Calculated properties

TiCoScSi₂ (space group C2/m)
functional: HSE03
theoretical band gap: 0.00 eV

KZnP, (11-20) film, about 8 Å thick
functional: DFT (LDA)
theoretical band gap: 1.23 eV

TaLaSi₃, (11-20) film, around 9 Å in thickness, indices relative to the ordered structure's axes
functional: hybrid DFT (HSE06)
theoretical band gap: 0.00 eV

MgBi2 (space group C2/m)
functional: rVV10
theoretical band gap: 0.00 eV

(101̄0)-oriented MoTaSi surface (space group P6̄2m), 17.9-Å-thick slab
functional: hybrid DFT (HSE06)
theoretical band gap: 0.00 eV

(112̄0)-oriented Ru₃Cr surface (space group P6̄m2), 8.0-Å-thick slab
functional: r2SCAN+rVV10
theoretical band gap: 0.00 eV

(110)-oriented NiY₃ surface (space group Pnma), 8.3-Å-thick slab
functional: DFT (PBEsol)
theoretical band gap: 0.00 eV
measured: bulk NiY3 (Pnma): band gap = 0 eV (metallic, no gap)

ZrCrGe (space group P-62m), (10-10) surface, 5.8 Å film
functional: PBEsol+DMFT
theoretical band gap: 0.00 eV